First-principles data

AsLi₂Rh₃ [P3̄m1]
functional: r²SCAN
E_form: -0.46 eV atom⁻¹

AuBiO₂ [C2/c]
functional: r²SCAN
E_form: -0.75 eV atom⁻¹

NbO₂ [C2/m]
functional: r²SCAN
E_form: -2.75 eV atom⁻¹
expt.: NbO2 (I41/a): formation enthalpy = -799.3 kJ/mol (298 K)

ramsdellite TiO2 [Pnma]
functional: HSE
E_form: -3.15 eV atom⁻¹
expt.: TiO2 (rutile, P42/mnm): formation enthalpy = -944 kJ/mol, or -3.261 eV/atom (298 K)

CsAu2Zn2 [I4/mmm]
functional: r²SCAN
E_form: -0.19 eV atom⁻¹

Li5Ag4Sb3 [I-4m2]
functional: r²SCAN
E_form: -0.40 eV atom⁻¹

B₁₂FeRu₅ [P6̄2m]
functional: GGA-PBEsol
E_form: -0.31 eV atom⁻¹

SSc [P6̄m2]
functional: r²SCAN
E_form: -2.07 eV atom⁻¹
expt.: SSc (Fm-3m): formation enthalpy = -413 kJ/mol (powder, 298 K, mass-loss Knudsen effusion)

MgGeP2 [I-42d]
functional: HSE
E_form: -0.39 eV atom⁻¹

BeTe [R3m]
functional: r²SCAN
E_form: -0.46 eV atom⁻¹

CeO₁₂V₄ [P4/nbm]
functional: r²SCAN
E_form: -2.70 eV atom⁻¹

Fe₂NiPt [P4/mmm]
functional: r²SCAN
E_form: -0.24 eV atom⁻¹